## orthorhombic YNi₅B₂ in Immm
HSE06 hybrid DFT results
near-Fermi-level density of states (DOS, window half-width ≈ 0.4 eV): 0.327 states/eV per atom

## orthorhombic MgSiN2 in Pna21, Cl substituting for N (site 2 of 2), 1 in 16
GW (G₀W₀@r²SCAN) results
calculated maximum gap around the Fermi energy: 2.629 eV
calculated E_gap (HOMO-LUMO): 2.554 eV
measured: undoped MgSiN2 (wurtzite-type superstructure, orthorhombic, Pna21): band gap 5.6 eV (powder, X-ray absorption and emission spectroscopy)

## monoclinic Sc₄AsTe₂Se₂ in C2/m
r²SCAN+SOC results
mean atomic volume: 24.6 Å3/atom

## Hf2CuGe2 in C2/m, (010) surface, 7.6 Å film
HSE06 hybrid DFT results
remark: doubtful: it includes the strain energy of another functional's geometry
surface energy: 2.09 J m⁻²

## delafossite AgAlO₂ in R3̄m, Ir(Al), 1 in 7
SG4 results
calculated maximum gap around the Fermi energy: 0.649 eV
calculated E_gap (HOMO-LUMO): 0.649 eV
measured: undoped AgAlO2 (R-3m): optical gap 3.6 eV (powder, diffuse reflectance)

## La4PtPd3 in Pmm2
r2SCAN meta-GGA results
E_f: -0.96 eV per atom

## CsRbAuP in P21/m, K substituting for Rb, 1 in 8
rMS-RPBEl results
calculated maximum gap around the Fermi energy: 0.979 eV
calculated E_gap (HOMO-LUMO): 0.979 eV

## orthorhombic Hf₂ZrIrN in Cmcm, (110) surface plane, 12.4 Å film
HSE06 hybrid DFT results
calculated band gap: 0.00 eV

## B2 PdIn
r2SCAN meta-GGA results
compression modulus: 134 GPa

## orthorhombic FrLi₂P in Pmmn
GGA-PBEsol results
mass density: 4.485 g/cm^3
mean nearest-neighbour (NN) spacing: 2.763 angstrom
lattice constant a: 4.352 angstrom
unit-cell parameter b: 6.838 angstrom
c: 6.665 angstrom
avg. distance from Li to its 6 NNs: 2.545 angstrom

## orthorhombic Ga₂Al₂PAs₃ in Pmm2
GGA-PBEsol results
compression modulus: 74 GPa

## monoclinic SrAu₂Sn₂ in P2₁/m, (010) surface plane, 9.2 Å film
GGA-PBEsol results
calculated band gap: 0.00 eV